Simulation summary

Crystal, Symmetry, expt., Functional, DOS near EF (about ±0.4 eV) [states/eV per atom], Spin polarization near the Fermi level [%], Highest spin moment of any atom [Bohr magnetons]
iron monoboride, "Pnma, No. 62", "ordered moment = 1.1 μB (for Fe, 4 K, magnetisation)", r2SCAN meta-GGA, 0.479, -42.22, 2.185